[PBEsol] Sn3Ge2CPb2 (space group No. 160): volume per atom = 28.6 Å^3/atom
[r2SCAN] GaAl3SbAs3 (space group No. 160), under uniaxial strain of -1.2% in the [1-100] direction: volume per atom = 24.2 Å^3/atom
[PET-OMat-S+D3(BJ) (machine-learned potential)] TiSHI (space group R3m): volume per atom = 16.6 Å^3/atom
[PBEsol] Ti2Bi5S12 (space group C2/m): volume per atom = 23.5 Å^3/atom
[r2SCAN] Pd5SiP (space group No. 123): volume per atom = 14.5 Å^3/atom
[LDA] ScAgZnAl (space group No. 216), biaxially strained by +3% in the (001) plane: volume per atom = 16.3 Å^3/atom
[SG4] RbAlS2 (space group No. 40): volume per atom = 31.5 Å^3/atom
[HSEsol] In4N2PAs (space group No. 82), biaxially strained by -1.5% in the (001) plane: volume per atom = 19.7 Å^3/atom
[rVV10] CdSn3O4 (space group No. 38): volume per atom = 18.3 Å^3/atom
[PET-MAD-S 1.6 (machine-learned potential)] BaWF6 (space group No. 166): volume per atom = 14.9 Å^3/atom
[PBEsol] Na3EuBi2S6 (space group C2/m): volume per atom = 23.3 Å^3/atom
[r2SCAN] hexagonal-diamond Ge (space group No. 194): volume per atom = 22.8 Å^3/atom [experimental value: Ge (Fd-3m): volume = 22.64 Å³/atom (298 K, diffraction)]